compound  symmetry  case  theory  remark  result  experimental value
ordered Ga$_{0.5}$Al$_{0.5}$Sb  No. 31  -  MACE-MPA-0+D3(BJ) (machine-learned potential)  -  volume 29 Å³/atom  -
Cu2Al2HfSnO8  Imm2  -  MS2  -  net magnetic moment 0.0 μB/atom  -
PI$_{3}$  No. 173  -  LDA  -  volume 32 Å³/atom  -
GeSi$_{2}$O$_{6}$  No. 21  -  GGA-PBE  -  formation energy -2.3 eV/atom  -
ordered Sn$_{0.75}$Ge$_{0.25}$O$_{2}$  No. 12  -  HSE06@PBE  -  calculated smallest direct gap 2.704 eV  -
YScGaN3  P3m1  -  GGA-PBEsol  -  lowest optical phonon at the zone centre (negative if imaginary) 63.59 cm⁻¹  -
Pb$_{5}$C$_{4}$Ge  No. 160  -  SevenNet-l3i5 (machine-learned potential)  doubtful: it includes the strain energy of another functional's geometry  formation energy 1.3 eV/atom  -
MgCu4Sn  F-43m  +2% uniaxial strain along [110], other dimensions held  r²SCAN  -  density of states within about 0.2 eV of the Fermi level 0.146 states/eV per atom; energy relative to the unstrained cell 3.202 meV/atom; uniaxial stress, positive in tension 3.866 GPa  -
ScNi$_{2}$Si$_{2}$  No. 139  -  MACE-MPA-0 (machine-learned potential)  -  volume 14 Å³/atom  -
ordered Hf$_{0.5}$Ti$_{0.5}$O$_{2}$  No. 14  -  RPBE  doubtful: it includes the strain energy of another functional's geometry  energy relative to the P-4m2 structure -106.3 meV/atom  -
RhIrO$_{4}$  No. 65  [100], [001] shear strain component = +3.38%  RPBE+SOC  -  density of states within about 0.2 eV of the Fermi level 0.501 states/eV per atom  -
RbAgO  I4/mmm  -1% biaxial strain in the (100) plane  r²SCAN  -  mean electron effective mass 0.56 m_e  -
ordered Ta$_{0.5}$Nb$_{0.5}$O$_{2}$  No. 14  -  RPBE  -  formation energy -2.5 eV/atom  -
alpha-quartz SiO$_{2}$  -  +1% (0001) biaxial strain  PBE0@PBE  -  calculated band gap 8.2 eV  unstrained SiO2 (α-quartz, P3121): band gap = 8.9 eV
SnSi2  Imma  at 3 GPa  PET-OMAD-S (machine-learned potential)  -  volume 23 Å³/atom  -
ordered Ba$_{3}$Si$_{0.5}$Ge$_{0.5}$O$_{5}$  No. 121  +1% (110) biaxial strain  GLLB-SC  doubtful  hole mass (harmonic mean over directions) 1.301 m_e  -
Ruddlesden-Popper Sr$_{2}$HfO$_{4}$  -  P = 4 GPa  GLLB-SC  -  calculated band gap 6.7 eV  -
VTeSe  -  2D form  MACE-MPA-0 (machine-learned potential)  without LO-TO splitting  highest zone-center phonon frequency 276 cm-1  -
KNbS$_{3}$  No. 160  +1.5% strain applied along the [0001] axis  HSE06@PBE  -  calculated smallest direct gap 2.496 eV  -
WCrN  No. 129  +2% strain applied along the [110] axis  GGA-PBEsol  -  density of states within about 0.2 eV of the Fermi level 0.511 states/eV per atom; energy relative to the unstrained cell 7.533 meV/atom; uniaxial stress, positive in tension 11.73 GPa  -
ordered Hf$_{0.5}$Zr$_{0.5}$Al$_{3}$  No. 107  -  RPBE  -  density of states within about 0.2 eV of the Fermi level 0.279 states/eV per atom  -
ordered W$_{0.75}$Mo$_{0.25}$  No. 2  -  SCAN  -  density of states within about 0.4 eV of the Fermi level 0.476 states/eV per atom  -
CoNi$_{3}$B$_{2}$  No. 42  +2% strain applied along the [001] axis  GGA-PBEsol  -  density of states within about 0.2 eV of the Fermi level 0.759 states/eV per atom; spin polarisation near the Fermi level -15.00 %; largest spin moment on one atom 0.491 μB; energy relative to the unstrained cell 3.869 meV/atom; uniaxial stress, positive in tension 7.022 GPa  -
cubic Rb$_{2}$SiF$_{6}$  -  -  PET-OMAD-S (machine-learned potential)  -  volume 17 Å³/atom  -
GaAs  No. 194  -  revPBE+D3(BJ)  -  volume 19 Å³/atom  GaAs (F-43m): volume = 22.59 Å³/atom (diffraction)
CaCoF$_{4}$  No. 65  -  GGA-PBEsol  -  lowest optical phonon at the zone centre (negative if imaginary) 39.34 cm⁻¹  -
NaRh$_{3}$Cr$_{2}$O$_{8}$  No. 160  -  r²SCAN  -  net magnetic moment 0.0 μB/atom  -
Nb$_{7}$Co$_{6}$  No. 166  +0.75% (0001) biaxial strain  PET-OMat-S (machine-learned potential)  -  energy relative to the unstrained cell 1.476 meV/atom; mean in-plane stress, positive in tension 2.168 GPa  -
Nb5Si3  I4/mcm  +2% biaxial strain in the (001) plane  GGA-PBE  -  density of states within about 0.4 eV of the Fermi level 0.444 states/eV per atom  -
ordered In$_{0.875}$Ga$_{0.125}$Te$_{0.125}$Se$_{0.875}$  No. 156  -  r²SCAN  doubtful: it includes the strain energy of another functional's geometry  formation energy -0.6 eV/atom  -
ordered W$_{0.25}$Mo$_{0.75}$SeTe  No. 44  +1.5% (010) biaxial strain  rVV10  -  longest distance from W to its first shell of neighbours 2.778 Å; strain normal to the (010) plane -0.843 %  -
ScAl2B5N8  Cm  -  r²SCAN  -  volume 8 Å³/atom  -